Calculated properties

Compound; Space group; Case; Theory; Remark; Result; lab value
CoAgAs4; P21/c; (010) face, 12.0 Å film; DFT (PBEsol); doubtful: it includes the strain energy of another functional's geometry; surface energy 0.63 J/m2; -
KLi4NbO5; P-1; neutral Li-on-Nb antisite defect (Li_Nb), 44-atom cell; HSE06 hybrid DFT; -; "calculated widest gap near the Fermi level 2.654 eV; calculated gap between filled and empty levels 1.334 eV; net spin moment of the cell 4 μB; largest spin moment on one atom 0.760 μB"; -
TiCoGe; P31m; -; DFT (PBE); -; "density of states within about 0.4 eV of the Fermi level 0.764 states/eV per atom; spin polarisation near the Fermi level 4.83 %; largest spin moment on one atom 0.222 μB"; -
Ti3IrSi4; Pm; -; PET-MAD-S 1.6 (machine-learned potential); -; bulk modulus 146 GPa; -
Ge2PbSiN4O2; P1; -; DFT (PBEsol); doubtful; hole mass (harmonic mean over directions) 2.005 m_e; -
NaLaO2; I41/amd; -; DFT (PBE); -; "lattice constant a 4.817 Å; lattice constant c 11.53 Å; density 4.812 g/cm³; mean distance to the nearest neighbour 2.443 Å; shortest distance between two atoms 2.443 Å"; a = 4.8, c = 11.29 Å (α-LiFeO2 type)
RbLaCl4; R-3m; (11-20) face, 10.2 Å film; PBE0@PBE; -; ionization potential 8.25 eV; -
TiMoS2Se2; P3m1; P atom occupying a Se lattice site (P_Se) (next to 3 Ti), 1 in 8; rev-vdW-DF2; -; density of states within about 0.4 eV of the Fermi level 0.310 states/eV per atom; -
CdZnS2; P63mc; neutral S interstitial, 32-atom cell; HSEsol; -; "calculated widest gap near the Fermi level 1.854 eV; calculated gap between filled and empty levels 1.854 eV"; -
NbW2S6; Cm; -; DFT-LDA; doubtful: it includes the strain energy of another functional's geometry; formation energy -1.19 eV/atom; -
ordered Cd0.25Zn0.75O; Amm2; neutral vacancy on the Zn sublattice (V_Zn) (site 2 of 2), 32-atom cell; DFT (PBEsol); -; "mean outward shift of the defect site's first shell of neighbours 0.233 Å; largest shift of a host atom 0.588 Å"; -
ordered Zn0.25Cd0.75S0.5Se0.5; Pm; -; Stillinger-Weber (force field); -; volume 24.9 Å³/atom; -
Mo3TlTe3; P63/m; (0001) face, 9.2 Å film; HSEsol; -; ionization potential 4.85 eV; -
ordered Sn0.5Ge0.25Si0.25; C2/m; (110) face, 12.2 Å film, hydrogen-capped; r2SCAN meta-GGA; -; calculated band gap 1.06 eV; -
ScGaAlN3; P3m1; -; HSE03; -; calculated smallest direct gap 3.557 eV; -
ordered LiTa0.5Nb0.5O3; R-3; (11-20) face, 5.2 Å film; WC; doubtful: it includes the strain energy of another functional's geometry; surface energy 0.98 J/m2; -
Pt2Si; I4/mmm; (100) surface, 6.0 Å film; PET-OMat-S (machine-learned potential); -; surface energy 1.46 J/m2; -
2H-silicon carbide; P63mc; (10-10) face, 5.4 Å film, hydrogen-capped; PBE+D3(BJ); -; calculated band gap 3.45 eV; bulk SiC (2H, P63mc): band gap = 3.2 eV
molybdenum diarsenide (MoAs2); C2/m; -; DFT (PBEsol); -; volume 16.6 Å³/atom; MoAs2 (C2): volume = 16.77 Å³/atom (diffraction)
zinc-blende AlAs; F-43m; (110) surface, 22.3 Å film; LAK; -; ionization potential 5.67 eV; AlAs (F-43m): ionisation energy = 6 eV
CaZrNP; R3m; (11-20) face, 3.5 Å film; DFT (PBE); -; "mean distance to the nearest neighbour 2.231 Å; distance between the film's outermost nuclei 2.548 Å; shortest distance between two atoms 1.985 Å"; -
HfWO4; I-4m2; (100) surface, 6.0 Å film; DFT (PBE); -; work function 3.97 eV; -
ZrGeSi4N8; Pm; -; GFN1-xTB (tight binding); -; calculated band gap 1.77 eV; -
ordered Sn0.25Si0.25Ge0.5; R3m; (11-20) face, 8.2 Å film, hydrogen-capped; DFT (PBE); doubtful: it includes the strain energy of another functional's geometry; surface energy relative to the bulk and H2 molecules 0.215 J/m²; -
Al5BN6; P-62m; -; rVV10; -; bulk modulus 94 GPa; -
Hf5Nb3N8; P2/m; -; DFT (PBE); -; density of states within about 0.4 eV of the Fermi level 0.299 states/eV per atom; -
ordered Hf0.5Ti0.5NCl; P21/m; ultrathin sheet, 1 layer; PBE+D3(BJ); -; electron affinity 5.21 eV; -
YGa2; -; (11-20)-cut slab, about 8 Å thick, with Si for the outermost Ga; DFT (PBE); doubtful; density of states within about 0.2 eV of the Fermi level 0.452 states/eV per atom; -
Li4Ga2AlInO8; C2; -; SevenNet-l3i5 (machine-learned potential); -; "shear modulus (Hill average) 35.18 GPa; Young's modulus (Hill average) 91.63 GPa; highest zone-centre vibration of the computed cell 732.6 cm⁻¹; energy of mixing from Li2GaAlO4 and Li2GaInO4 in the C2221 structure 10.55 meV/atom"; -
K2WBr3Cl3; Fmm2; -; r2SCAN meta-GGA; -; mean distance from Br to its nearest neighbour 2.537 Å; -
ordered CdS0.5Se0.5; P4/mmm; I atom occupying a S lattice site (I_S), 1 in 8; DFT-LDA; doubtful: it includes the strain energy of another functional's geometry; substitution energy 0.01 eV; -
NaLi2N3C3O3; Cm; -; DFT (PBE); -; "density 1.792 g/cm³; mean distance to the nearest neighbour 1.458 Å; lattice constant a 6.041 Å; lattice constant b 10.23 Å; lattice constant c 5.127 Å; β of the conventional cell 107.7 °"; -